First-principles data

According to rev-vdW-DF2, MgSn₅O₆ (magnesium tin oxide) (P4mm) (at the lattice parameters of CdSn₅O₆) has an average nearest-neighbor distance of 2.188 Å and an avg. NN distance at the Mg site (4 neighbors) of 1.992 Å.

According to AM05, WGeSi (Cm) has a computed bandgap of 0.00 eV.

At the DFT-r2SCAN level, Ga₃AsSb₂ (I4̄m2) (uniaxial strain ∥ [001]: +2.4%) shows a computed minimum direct band gap of 0.159 eV.

At the MACE-MPA-0 (machine-learned potential) level, orthorhombic PtSi (uniaxial strain ∥ [100]: +1.5%) shows an E(ε) − E(0) of 1.913 meV/atom and an axial stress under uniaxial loading (tensile positive) of 2.618 GPa.

According to DFT-PBEsol, BaSrMgTeO₆ (F4̄3m) (remark: doubtful) has a hole eff. mass (directional harmonic avg.) of 1.121 mₑ.

According to DFT-PBE, ordered Hf₀.₅Ti₀.₅O₂ (P2₁/m) (at the lattice parameters of HfZrO₄) (remark: doubtful) has a CBM effective mass of 3.88 mₑ.

At the PET-MAD-S 1.6 (machine-learned potential) level, intermetallic LiMgAuSn (F4̄3m) shows a volume per atom of 18.1 Å³ per atom. As measured, LiMgAuSn (F-43m) has a volume of 16.89 Å³/atom (diffraction).

At the DFT (LDA) level, ordered GeSe₀.₂₅Te₀.₇₅ (C2/m) shows a volume per atom of 24.3 Å³ per atom.

According to DFT-PBE, Mn₃PtAu₂Sb₃ (manganese platinum gold antimonide) (P3m1) (remark: doubtful: it includes the strain energy of another functional's geometry) has a formation energy of -0.08 eV/atom.

At the rVV10 level, SnCdO₂ (tin cadmium oxide) (P4mm) (remark: doubtful) shows a c lattice constant of 4.401 Å.

At the DFT-PBE level, HfZrSnGeO₈ (Pm) shows a computed bandgap of 2.14 eV.

According to DFT (LDA), Mg₂Cd₃Zn₃O₈ (magnesium cadmium zinc oxide) (P3m1) has a hole eff. mass (directional harmonic avg.) of 0.677 mₑ.

At the DFT-r2SCAN level, HfRhGe (hafnium rhodium germanide) (P6̄2m) ((0001)-plane biaxial strain: -2%) shows a unit-cell parameter a of 6.438 Å, a c lattice constant of 3.998 Å, a ρ of 12.29 g/cc, an average nearest-neighbor distance of 2.579 Å, a shortest Rh–neighbor distance in the first coordination shell of 2.471 Å and a d_max from Rh to its first coordination shell of 3.127 Å. As measured, unstrained HfRhGe (P-62m) has a = 6.591, c = 3.882 Å (X-ray powder diffraction).

According to DFT-PBE, Bi₂O₂Te (I4/mmm) has a stiffness matrix element C33 of 93.35 GPa and a stiffness matrix element C44 of 25.57 GPa.

According to PET-MAD-S 1.6 (machine-learned potential), Rb2SnBr3I3 (Fmm2) has a formation energy of -1.34 eV/atom.

According to mBJ, ordered Ge₀.₅Si₀.₅O₂ (P2₁) has a CBM effective mass of 0.73 mₑ.

According to PET-OMat-S+D3(BJ) (machine-learned potential), Sc3InAl3N7 (I4mm) (+4.5% shear strain between [110] and [001]) has an E(ε) − E(0) of 10.55 meV/atom and a τ of 7.420 GPa.

At the DFT-PBEsol level, Li₂AgGe (lithium silver germanide) (Fm3̄m) shows a ρ of 5.469 g/cc, an average nearest-neighbor distance of 2.676 Å, a unit-cell parameter a of 6.180 Å and an avg. NN distance at the Ge site (8 neighbors) of 2.676 Å.

At the DFT-PBEsol level, ScPb₂NbO₆ (scandium lead niobium oxide) (Amm2) ((001)-plane biaxial strain: -1%) shows a unit-cell parameter a of 7.953 Å, a lattice constant b of 5.736 Å, a c lattice constant of 5.943 Å, a ρ of 7.941 g/cc, an average nearest-neighbor distance of 2.028 Å and a d_max from Pb to its first coordination shell of 2.445 Å.

According to PET-MAD-S 1.6 (machine-learned potential), MgScTe₂I (I4̄m2) has a lowest zone-center optical phonon frequency (negative if imaginary) of -78.78 1/cm.

At the HSE06@PBE level, Rb₂PbSnI₆ (rubidium lead tin iodide) (P4/mmm) shows a computed minimum direct band gap of 1.295 eV.

According to DFT-PBE, K₂NaCl₃ (potassium sodium chloride) (I4/mmm) ((001)-plane biaxial strain: -3%) has a unit-cell parameter a of 4.250 Å, a c lattice constant of 18.53 Å, a ρ of 2.059 g/cc, an average nearest-neighbor distance of 2.973 Å, a shortest Na–neighbor distance in the first coordination shell of 2.938 Å and a d_max from Na to its first coordination shell of 3.005 Å.

At the DFT-r2SCAN level, Hf₂GeSiTe₂ (P4̄m2) ((001)-plane biaxial strain: +1%) (remark: doubtful: it relaxed to a cell whose proportions differ from the given one's by over 8%) shows a mean density of states in a window of roughly ±0.2 eV centred on EF of 0.208 states/eV per atom, an E(ε) − E(0) of 2.891 meV/atom and a mean in-plane stress (negative in compression) of 1.993 GPa.

According to DFT (LDA), PbGeCTe (R3m) (remark: doubtful: it includes the strain energy of another functional's geometry) has a formation energy of 0.36 eV/atom.